Simulation summary

Task: estimate the r2SCAN meta-GGA result for Al<sub>5</sub>AsSb<sub>4</sub> (R3m).
Answer: CBM effective mass 0.15 m0

Q: What does DFT (PBEsol) give for InSc<sub>3</sub>N<sub>4</sub> (Pmmn)?
A: The unit-cell parameter a is 3.201 Å, the lattice constant b is 4.511 Å, the cell length c is 12.74 Å, the density is 5.518 g/cm3 and the mean nearest-neighbour distance is 2.228 Å.

Task: estimate the mBEEF result for GaIn<sub>2</sub>La<sub>3</sub> (P-3m1) (uniaxial strain ∥ [11-20]: +1.5%, transverse dimensions constant).
Answer: theoretical band-gap energy 0.00 eV

Q: What does vdW-DF3-opt2 give for Al<sub>2</sub>W<sub>2</sub>S<sub>5</sub>O<sub>3</sub> (Imm2) (remark: doubtful: the cell and its end members may not have kept one structure)?
A: The formation energy referenced to the Cmmm phases of WAlO<sub>4</sub> and WAlS<sub>4</sub> is 58.35 meV atom⁻¹.

Task: estimate the TASK result for wolframite nickel tungstate ((001) in-plane biaxial strain of -1%) (remark: not the ground state).
Answer: maximum local spin moment 1.703 Bohr magnetons
As measured, unstrained NiWO4 (P2/c) has an ordered moment of 2.25 μB (single crystal, for Ni, single-crystal neutron diffraction).

Q: What does rev-vdW-DF2 give for HgMgO<sub>2</sub> (R-3m) (ε_[0001] = -1.2%, uniaxial)?
A: The average volume per atom is 13.5 Å³/atom.

Q: What does PET-OMAD-S (machine-learned potential) give for AlGaN<sub>2</sub> (R-3m) (at 4.5 GPa)?
A: The Tr(κ<sub>L</sub>)/3 at 300 K is 20.17 W m⁻¹ K⁻¹, the lattice thermal conductivity perpendicular to the c axis at 300 K is 20.88 W m⁻¹ K⁻¹, the κ<sub>L</sub>,c(300 K) is 18.74 W m⁻¹ K⁻¹ and the lattice thermal conductivity (κ<sub>xx</sub> + κ<sub>yy</sub> + κ<sub>zz</sub>)/3 at 300 K with one isotope per element is 20.31 W m⁻¹ K⁻¹.

Q: What does HSE06 hybrid DFT give for Pb2Fe2OS2F2 (I4/mmm) (-3% biaxial strain in the (001) plane) (remark: doubtful)?
A: The theoretical band-gap energy is 1.37 eV.

Task: estimate the OFR2 result for PtScC<sub>2</sub> (P4/nmm).
Answer: density of states within about 0.2 eV of the Fermi energy 0.278 states/eV per atom

Task: estimate the r2SCAN+D3(BJ)+SOC result for Sc3ZnAlIn (I4/mmm).
Answer: average volume per atom 19.6 Å³/atom

Task: estimate the optPBE-vdW result for CdZnBe<sub>2</sub>S<sub>4</sub> (Pm).
Answer: lowest optical phonon frequency at Γ (imaginary shown as negative) 62.35 cm-1

Task: estimate the r2SCAN+D3(BJ) result for AgAuCaSiGe (C222<sub>1</sub>).
Answer: formation energy from the elements -0.42 eV/atom

Task: estimate the r2SCAN meta-GGA result for RbCsP<sub>2</sub>F<sub>8</sub> (C2).
Answer: elastic-constant Debye temperature T<sub>D</sub> 153.7 K

Q: What does HSE06 hybrid DFT give for AlIn<sub>2</sub>P<sub>3</sub> (Imm2)?
A: The theoretical minimum direct band gap is 2.135 eV.

Q: What does r2SCAN meta-GGA give for Pb2SnSTeSe (C2, #5)?
A: The density is 7.141 g/cm3, the mean nearest-neighbour distance is 2.964 Å, the mean interatomic distance between selenium and its 6 nearest neighbouring atoms is 3.119 Å and the mean interatomic distance between tellurium and its 6 nearest neighbouring atoms is 3.195 Å.

Task: estimate the HSEsol result for rutile-type ZrO2 (P42/mnm) (at 6 GPa).
Answer: average volume per atom 12.2 Å³/atom
Experiment gives ZrO2 (P21/c) at ambient pressure a volume of 11.88 Å³/atom (diffraction).